First-principles data

Task: estimate the r²SCAN result for the (11-20) surface of YNi2Cu (space group R-3m) (8.1 Å film).
Answer: mean distance to the nearest neighbour 2.437 Å, distance between the film's outermost nuclei 6.094 Å and shortest distance between two atoms 2.347 Å

Q: What does HSE06 give for a Mg₅CdS₆(010) slab (space group C2/m, no. 12) (film thickness 16.6 Å)?
A: The ionization energy is 5.5 eV.

Task: estimate the r2SCAN+SOC result for the (11-20) surface of SrCuAs (space group P63/mmc) (4.2 Å film) (remark: doubtful: it includes the strain energy of another functional's geometry).
Answer: surface energy 0.9 J/m²

Task: estimate the OFR2 result for CsKNaUCl₆ (space group F4̄3m, no. 216) (remark: doubtful).
Answer: hole mass (harmonic mean over directions) 9.128 m_e

Q: What does MS-B86bl give for SrScCuSSe₂ (space group Cmcm, no. 63) (remark: doubtful: it includes the strain energy of another functional's geometry)?
A: The formation energy is -1.5 eV per atom.

Q: What does r²SCAN give for a neutral Al-on-Ni antisite (AlNi) in Ni₂Cu₃Al₃ (space group P6̄2m, no. 189) (24 atoms/cell)?
A: The density of states within about 0.4 eV of the Fermi level is 0.209 states/eV per atom.

Q: What does r2SCAN+SOC give for a ScHfRhCo(110) slab (space group F4̄3m, no. 216) (film thickness 4.5 Å)?
A: The magnetic moment is 0.1 μB per atom.

Task: estimate the PBEsol result for a neutral Mn vacancy defect (VMn) (site 1 of 3) in Mn₅FeCo₆ (space group Cmmm, no. 65) (pure-element reservoirs, 36-atom supercell).
Answer: formation energy 2.3 eV

Task: estimate the rVV10 result for Hf₂SnSe₅Te (space group Cm, no. 8) (remark: without LO-TO splitting).
Answer: highest zone-center phonon 204 cm⁻¹

Q: What does HSE06+D3(BJ) give for a neutral Te vacancy (site 2 of 2) in Ga8Te2Se3S3 (space group P1) (32-atom cell)?
A: The calculated widest gap near the Fermi level is 0.841 eV and the calculated gap between filled and empty levels is 0.841 eV.

Task: estimate the HSE06 result for MgYNi₂Si₂ (space group P3̄m1, no. 164).
Answer: density of states within about 0.2 eV of the Fermi level 0.373 states/eV per atom

Q: What does r2SCAN+SOC give for a RhPd₅(110) slab (space group P4/mmm, no. 123) (film thickness 7.7 Å)?
A: The work function is 5.1 eV.

Q: What does r2SCAN+D3(BJ) give for Ga-site Sn (SnGa) (site 3 of 6) in ordered In₀.₂₅Ga₀.₇₅N (space group P3m1, no. 156) (1 in every 18 substituted) (remark: doubtful)?
A: The calculated widest gap near the Fermi level is 0.566 eV.
When In0.25Ga0.75N (alloy, P63mc) is measured, the band gap is 2.55 eV (film, 105 nm, 295 K, optical transmission).

Q: What does r²SCAN give for a neutral Sn vacancy defect (VSn) (site 2 of 2) in ordered Sn₀.₈Ge₀.₂Te (space group C2/m, no. 12) (30 atoms/cell)?
A: The mean outward shift of the defect site's first shell of neighbours is -0.001 Å and the largest shift of a host atom is 0.302 Å.

Q: What does SevenNet-l3i5+D3(BJ) (machine-learned potential) give for Cd5S3Te2 (space group Imm2)?
A: The volume is 29 Å³ per atom.

Task: estimate the rev-vdW-DF2 result for a MnIr₂Al₄(0001) slab (space group R3̄m, no. 166) (film thickness 13.4 Å).
Answer: density of states within about 0.2 eV of the Fermi level 0.493 states/eV per atom, spin polarisation near the Fermi level -43.11 % and largest spin moment on one atom 3.007 μB

Q: What does HSE06+D3 give for ZrSnS₃Se (space group Pmn2₁, no. 31)?
A: The calculated smallest direct gap is 1.581 eV.

Q: What does HSE06 give for Y-site Sc (ScY) (site 2 of 4) in Y₆PdNi (space group Pmc2₁, no. 26) (1 in every 24 substituted)?
A: The calculated gap between filled and empty levels is 0.000 eV.

Task: estimate the HISS result for a neutral O interstitial in Pb4SnS4Se (space group C2/m) (30-atom cell) (remark: doubtful: the cells may differ in a second way, such as a distortion that only some of them made, so their differences needn't come from the stated change).
Answer: calculated widest gap near the Fermi level 0.755 eV and calculated gap between filled and empty levels 0.755 eV

Task: estimate the LDA result for a Ti₂FePtSb₂(110) slab (space group I4̄2d, no. 122) (film thickness 4.3 Å).
Answer: electron affinity 4.1 eV

Q: What does r²SCAN give for Hf3TiN4Se2 (space group Cm)?
A: The hole mass (harmonic mean over directions) is 0.496 m_e and the energy of mixing from Ti2N2Se and Hf2N2Se in the P-3m1 structure is 15.26 meV/atom.

Q: What does r2SCAN+SOC give for Sr-site La (LaSr) in SrCa₂Ga₂ (space group I4/mmm, no. 139) (1 in every 5 substituted)?
A: The density of states within about 0.4 eV of the Fermi level is 0.811 states/eV per atom.

Q: What does HSE06 give for Pd-site Ag (AgPd) (site 1 of 7) in Pd₁₄ZnAs (space group Amm2, no. 38) (1 in every 28 substituted) (remark: doubtful: it includes the strain energy of another functional's geometry)?
A: The substitution energy is -0.3 eV.

Q: What does PBEsol give for a neutral Li self-interstitial (Liᵢ) in CsLiHgF₆ (space group P312, no. 149) (27 atoms/cell) (remark: doubtful: the cells may differ in a second way, such as a distortion that only some of them made, so their differences needn't come from the stated change)?
A: The density of states within about 0.4 eV of the Fermi level is 0.489 states/eV per atom.

Task: estimate the r²SCAN result for a WIr₃(100) slab (space group Pmmn, no. 59) (film thickness 8.7 Å).
Answer: mean distance to the nearest neighbour 2.619 Å, distance between the film's outermost nuclei 6.561 Å and shortest distance between two atoms 2.587 Å

Task: estimate the r²SCAN result for SrAgSn6 (space group P4/mmm).
Answer: lattice constant a 4.815 Å, lattice constant c 10.29 Å, density 6.317 g/cm³, mean distance to the nearest neighbour 3.075 Å and mean distance from Sr to its 16 nearest neighbours 3.959 Å

Q: What does r²SCAN give for the (100) surface of ScPd7Ga2 (space group I4/mmm) (8.0 Å film)?
A: The density of states within about 0.2 eV of the Fermi level is 0.336 states/eV per atom.

Q: What does PET-OMat-S (machine-learned potential) give for Sb-site Sn (SnSb) in La₂Au₄Ga₃Sb (space group P4̄m2, no. 115) (1 in every 4 substituted)?
A: The substitution energy is -0.2 eV.

Task: estimate the LDA result for Ta3Mo5 (space group Im-3m).
Answer: density of states within about 0.4 eV of the Fermi level 0.578 states/eV per atom

Task: estimate the PBEsol result for Mg₅Ta₄ (space group I4/mmm, no. 139).
Answer: density of states within about 0.4 eV of the Fermi level 0.584 states/eV per atom, shear modulus (Hill average) 50.88 GPa, Young's modulus (Hill average) 126.5 GPa, elastic constant C11 107.8 GPa, elastic constant C12 64.51 GPa and elastic constant C13 64.55 GPa

Task: estimate the HSE06 result for a TiTa₂Ru₅Al₂(110) slab (space group P4/mmm, no. 123) (film thickness 8.7 Å) (remark: doubtful: it includes the strain energy of another functional's geometry).
Answer: surface energy 2.7 J/m²

Task: estimate the PBEsol result for a hexagonal GdPdAl(101̄0) slab (film thickness 18.5 Å).
Answer: mean distance to the nearest neighbour 2.732 Å, distance between the film's outermost nuclei 17.01 Å and shortest distance between two atoms 2.607 Å